Crystal	Space group	System	Functional	V/N [Å³/atom]	observed
AgInO2	No. 156	-	PBEsol	16	AgInO2 (R-3m): volume 14.63 Å³/atom (diffraction)
BaAl2PbO6	No. 155	12 GPa	PBE	11	-
AlAg	No. 221	-	EAM (force field)	18	AlAg (R-3m): volume 17.18 Å³/atom (diffraction)
FePtPdNi	No. 47	under biaxial strain of -3.6% in the (010) plane	EAM (force field)	13	-
NbCrSi	P-62m	-	PBE	14	-
Cu3Au-type PtNi3	-	-	MS2	12	-
ordered Sc0.6In0.4N	No. 166	under uniaxial strain of +2% in the [0001] direction	PBEsol	12	-
Ca3Ag3PAs2	No. 174	under biaxial strain of +1.2% in the (0001) plane	r2SCAN+D3(BJ)-ATM	21	-